Computed values

formula	symmetry	case	theory	result	experiment
MgCr4O8	F-43m	-1% biaxial strain in the (001) plane	PBE	volume 11 Å³/atom	-
SnCdO2	#38	-	PBE+D3(BJ)	ρ_calc 6.538 g/cm³; mean NN distance 2.178 Å; a-axis lattice constant 3.438 Å; b lattice parameter 4.194 Å; unit-cell parameter c 9.269 Å; average Cd-site bond length (3 nearest neighbors) 2.292 Å	-
Cd4SiS6	#9	[010], [100] shear strain component = +5.4%	PBEsol	theoretical min. direct gap 1.356 eV	unstrained Cd4SiS6 (monoclinic, Cc): band gap 2.75 eV
PtPdGeSi	#6	-	PBEsol	density of states within about 0.2 eV of the Fermi energy 0.247 states/eV per atom	-
cesium cadmium chloride	#166	-	SevenNet-0 (machine-learned potential)	formation enthalpy -1.6 eV/atom	CsCdCl3 (6-layer polytype, P63/mmc): formation enthalpy -1.81 eV/atom (powder, 298.1 K, solution calorimetry)
TaWRu	#38	-	LDA	density of states within about 0.2 eV of the Fermi energy 0.842 states/eV per atom	-
TiWO5	#38	(010) in-plane biaxial strain of +2.4%	r²SCAN	strain energy Es 21.33 meV/atom; average in-plane stress (tensile positive) 10.48 GPa	-
L10 PtPd	#123	(001) in-plane biaxial strain of -1.5%	EAM (force field)	strain energy Es 4.575 meV/atom; average in-plane stress (tensile positive) -3.339 GPa	-
HfWSiPd	#47	-	r2SCAN+SOC	density of states within about 0.2 eV of the Fermi energy 0.521 states/eV per atom	-
Rb2SeCl3I3	R3m	-	PBEsol	volume 35 Å³/atom	-
BaPbAsI	#25	-	PET-OMAD-S (machine-learned potential)	softest optical mode frequency at q = 0 (negative if unstable) -36.15 1/cm	-
tungsten disulfide	#194	(0001) in-plane biaxial strain of +3.6%	PBE+D3(BJ)	reciprocal of the direction-averaged inverse hole effective mass 0.541 mₑ; strain energy Es 39.23 meV/atom; average in-plane stress (tensile positive) 9.576 GPa	WS2 (single-layer 2H, P63/mmc): hole mass 0.45 m_e (monolayer, doped, 85 K, ARPES)
tantalum phosphide	#187	-	PBE	volume 16 Å³/atom	-
manganese metagermanate	#161	(0001) in-plane biaxial strain of -1.2%	PBE	a-axis lattice constant 5.135 Å; unit-cell parameter c 13.45 Å; ρ_calc 5.694 g/cm³; mean NN distance 1.935 Å; minimum distance from O to its nearest neighbors 1.901 Å; d_max from O to its first coordination shell 2.295 Å	unstrained MnGeO3 (orthopyroxene (enstatite type), Pbca): density 4.777 g/cm³ (X-ray lattice constants)
SnGe3SSe3	#6	-	rev-vdW-DF2	formation enthalpy -0.3 eV/atom	-
CuNbO3	#167	uniaxial strain ε = -1% along [11-20]	PBE	avg. transverse strain εT 0.415 %	-
Pb2BiNbO6	#25	-	B3LYP	theoretical bandgap energy 2.8 eV	-
Na3ScCl6	P21/c	-2.4% biaxial strain in the (001) plane, other dimensions held	PBE	strain energy Es 5.157 meV/atom; average in-plane stress (tensile positive) -1.491 GPa	-
Sn2Zr2SSe7	#156	-	rev-vdW-DF2	ρ_calc 5.467 g/cm³; mean NN distance 2.696 Å; a-axis lattice constant 3.798 Å; unit-cell parameter c 24.42 Å; average Zr-site bond length (6 nearest neighbors) 2.677 Å	-
SnGeSSe	-	sheet, +2% uniaxial strain along a shortest lattice vector	PW91	ionization potential (IP) 4.8 eV	-
rutile-type vanadium(II) fluoride	-	-	PBE+U	theoretical bandgap energy 2.0 eV	-
ordered AlP0.5As0.5	#166	ε_biax = +2% in the (0001) plane, all other strains zero	PBE	theoretical bandgap energy 0.0 eV	-
Sr2H3I	P-3m1	-	PBE	volume 20 Å³/atom	-
VSnS4	#10	-	LDA (VWN)	magnetic moment 0.1 Bohr magnetons per atom	-